With HSE06 hybrid DFT, we obtain for cubic antiperovskite AuCa3N (+1.2% axial strain in the [001] direction) (remark: without LO-TO splitting) a top zone-centre optical mode of 330 cm-1.
With r2SCAN meta-GGA, we obtain for SnMg2SiN4 (I-42m) (-4.5% axial strain in the [100] direction) (remark: without LO-TO splitting) a top zone-centre optical mode of 792 cm-1.
With MACE-MPA-0+D3(BJ) (machine-learned potential), we obtain for BaMgC2O6 (R-3) (remark: without LO-TO splitting) a top zone-centre optical mode of 1405 cm-1.
With r2SCAN meta-GGA, we obtain for MoK2F5 (P4/mmm) (remark: not the ground state; doubtful: two programs disagree under PBEsol; without LO-TO splitting) a top zone-centre optical mode of 583 cm-1.
Calculations on MgHgO2 (R-3m) (at 16 GPa) with DFT (PBEsol) (remark: without LO-TO splitting) yield a top zone-centre optical mode of 745 cm-1.
With SevenNet-l3i5 (machine-learned potential), we obtain for Au6TeSe6 (R-3m) (remark: without LO-TO splitting) a top zone-centre optical mode of 195 cm-1.
Calculations on Ti2WTaC4 (R3m) with DFT (PBEsol) (remark: without LO-TO splitting) yield a top zone-centre optical mode of 712 cm-1.
Calculations on FeMn3B2 (Fmm2) with DFT (PBEsol) (remark: without LO-TO splitting) yield a top zone-centre optical mode of 630 cm-1.
With BEEF-vdW, we obtain for Cu2MgCa3 (P4/mmm) (remark: without LO-TO splitting) a top zone-centre optical mode of 197 cm-1.
With PET-OMat-S (machine-learned potential), we obtain for ZnRhSr (P-6m2) (remark: without LO-TO splitting) a top zone-centre optical mode of 222 cm-1.
Calculations on OsLaH6 (R-3m) with MACE-MPA-0 (machine-learned potential) (remark: doubtful: it relaxed to a cell whose proportions differ from the given one's by over 8%; without LO-TO splitting) yield a top zone-centre optical mode of 1899 cm-1.
With MACE-MPA-0 (machine-learned potential), we obtain for ZnAu2SiSe4 (I-4) (remark: without LO-TO splitting) a top zone-centre optical mode of 340 cm-1.
With DFT (PBEsol), we obtain for Sc4As3S (Cmmm) (under biaxial strain of +1% in the (001) plane) (remark: without LO-TO splitting) a top zone-centre optical mode of 281 cm-1.
When unstrained GaP (zinc blende, F-43m) is measured, the highest zone-centre phonon is 367.3 cm⁻¹ (300 K, Raman scattering). Calculations on 2H-GaP (under biaxial strain of +1% in the (11-20) plane) with DFT (PBEsol) (remark: without LO-TO splitting) yield a top zone-centre optical mode of 357 cm-1.
Calculations on AlGaBeTe4 (I-4) (under biaxial strain of +0.8% in the (001) plane) with PET-MAD-S 1.6+D3(BJ) (machine-learned potential) (remark: without LO-TO splitting) yield a top zone-centre optical mode of 444 cm-1.
With DFT (PBEsol), we obtain for WTi2C2Si (P63/mmc) (remark: without LO-TO splitting) a top zone-centre optical mode of 669 cm-1.
With MACE-MPA-0 (machine-learned potential), we obtain for Ga3PdIr2 (P4/mmm) (shear strain of +4.5% between the [100] and [001] directions) (remark: without LO-TO splitting) a top zone-centre optical mode of 213 cm-1.
Calculations on hexagonal SnFe3 (shear strain of +5.4% between the [11-20] and [0001] directions) with r2SCAN meta-GGA (remark: without LO-TO splitting) yield a top zone-centre optical mode of 272 cm-1.
With BEEF-vdW, we obtain for RhIrHfMg (F-43m) (remark: without LO-TO splitting) a top zone-centre optical mode of 292 cm-1.
Calculations on MgCaSrAsSb (Cmc21) with r2SCAN meta-GGA (remark: without LO-TO splitting) yield a top zone-centre optical mode of 272 cm-1.
Calculations on Rb2AuI (Fm-3m) with SevenNet-l3i5 (machine-learned potential) (remark: without LO-TO splitting) yield a top zone-centre optical mode of 62 cm-1.
With DFT (PBEsol), we obtain for ZnMg5O6 (P-4m2) (at p = 6 GPa) (remark: without LO-TO splitting) a top zone-centre optical mode of 753 cm-1.
Calculations on MgHf2Rh (P4mm) (at 6 GPa) with DFT (PBEsol) (remark: without LO-TO splitting) yield a top zone-centre optical mode of 308 cm-1.
Calculations on GaAuTe2 (I-42d) (same cell size and shape as AuAlTe2) with PET-MAD-S 1.6 (machine-learned potential) (remark: without LO-TO splitting) yield a top zone-centre optical mode of 198 cm-1.